First-principles data

Formula, Symmetry, Case, Functional, Remark, Calculated energy band gap [eV], expt.
trigonal ordered Mg₀.₂₅Cd₀.₂₅Zn₀.₅O, P3m1, -, HSE06@PBE, -, 1.9, -
InAl3N4, P3m1, -, r²SCAN, -, 1.6, -
hexagonal Mo₃NbN₄, P6̄m2, +1% isotropic strain within the (101̄0) plane, PBEsol, -, 0.0, -
InGaNAs, I212121, -, r²SCAN, doubtful: so small a gap may close between the k-points, 0.0, -
CdI2-type magnesium dibromide, P3̄m1, -, LDA, -, 4.1, band gap = 8.2 eV
gallium mononitride, -, -, PBE0@PBE, -, 4.1, "band gap = 3.4 eV (wurtzite, optical)"
orthorhombic ordered In₀.₅Ga₀.₅P, Pmn2₁, applied [001]–[100] shear of +1.5%, HSE06@PBE, -, 1.7, unstrained In0.5Ga0.5P (phase not stated): band gap = 1.8 eV
AlB3N4, Pm, -, LDA, -, 2.6, -